C44, by material and method

C11b WSi2: measured: 211.6 GPa | calculated: AM05 218 GPa; GGA-PBE 199 GPa; r²SCAN 220 GPa
cubic BN: measured: 480 GPa | calculated: HSE 482 GPa; r²SCAN 467 GPa; PBE0 482 GPa
tetragonal BaTiO3: measured: 54.3 GPa (single crystal) | calculated: HSE06+D3 107 GPa
vacancy-ordered double perovskite Rb2SnBr6: measured: 8.4 GPa (Brillouin scattering / ultrasonics) | calculated: GGA-PBEsol 8.53 GPa; r2SCAN+rVV10 12.1 GPa; GGA-PBE 6.01 GPa
KF (Fm-3m): measured: 12.3 GPa (rocksalt, low-temperature limit) | calculated: r²SCAN 12.3 GPa; GGA-PBE 13.48 GPa; GGA-PBEsol 13.52 GPa
alpha-Al2O3 (R-3c): measured: 147 GPa (corundum, single crystal, adiabatic); 147.4 GPa (sapphire, single crystal, 293 K, synthetic, ultrasonic) | calculated: PBE0 149 GPa; HSE 149 GPa; GGA-PBEsol 141 GPa
cubic SrF2 (Fm-3m): measured: 31.28 GPa (fluorite, single crystal, 300 K, ultrasonic); 30.4 GPa (single crystal); 31.8 GPa (single crystal) | calculated: LDA 35.9 GPa; GGA-PBE 28 GPa; r²SCAN 32.9 GPa
rock-salt BaO (Fm-3m): measured: 34 GPa (NaCl structure) | calculated: HSE 37.3 GPa; GGA-PBEsol 34.2 GPa; PBE0 37.2 GPa
osbornite (TiN): measured: 163 GPa (cubic); 170 GPa (cubic) | calculated: GGA-PBE 163.7 GPa; r²SCAN 177.7 GPa; HSE 187 GPa
scheelite-type SrMoO4 (I41/a): measured: 34.99 GPa (single crystal); 34.9 GPa (ultrasound velocities); 35 GPa (tetragonal) | calculated: GGA-PBEsol 33.74 GPa; LDA 36.75 GPa; r²SCAN 36.4 GPa
YAg (Pm-3m): measured: 37.2 GPa (300 K, experiment quoted from Morris et al. 2004) | calculated: r²SCAN 34.26 GPa; LDA 40.31 GPa; GGA-PBEsol 38.44 GPa
EuTe (Fm-3m): measured: 16.3 GPa (single crystal, 77.6 K, ultrasonic velocities) | calculated: GGA-PBEsol 15.88 GPa; r2SCAN+rVV10 14.95 GPa; PET-OMat-S (machine-learned potential) 14.68 GPa